DFT results

crystal, space group, functional, calculated E_gap [eV], measured
CaAl₂O(BO₃)₂, "R32, rhombohedral", r²SCAN+rVV10, 5.3, -
LaNiBi, "P4/nmm, tetragonal", HSE, 0.0, -
RbNa₂BaH₅, "P4/mmm, tetragonal", r²SCAN, 1.7, -
PbICl, "P3̄m1, trigonal", HSE, 3.3, -
Pb₃GeO₅, "P2₁, monoclinic", r²SCAN, 2.8, -
ordered AlAs₀.₇₅P₀.₂₅, "P3m1, trigonal", HSE, 2.4, -
Cu₂HfI₆, "C2, monoclinic", HSE, 2.0, -
Ba₂MgBi₂, "Ibam, orthorhombic", HSE, 1.1, -
BAs, "R3m, rhombohedral", DD-r²SCANH with spin-orbit coupling, 1.8, "BAs (cubic (zinc blende), F-43m): band gap = 1.82 eV (single crystal, 300 K, UV-visible absorption)"
Ni₁₂Sn₃Sb₂, "I4mm, tetragonal", r²SCAN, 0.0, -
Li₂PtGa, "F4̄3m, cubic", GGA-PBE, 0.0, -
ScSBr, Pmmn, HSE, 3.1, -
Ag3InF6, P21/c, HSE, 2.7, -
Tl2AlBO4, R3, HSE, 3.8, -
KIrTe₂, "R3̄m, rhombohedral", HSE, 1.6, -
B2 PtAl, -, GGA-PBE, 0.0, "PtAl (cubic chiral B20 (FeSi type), P213): band gap = 0 eV (metallic, no gap)"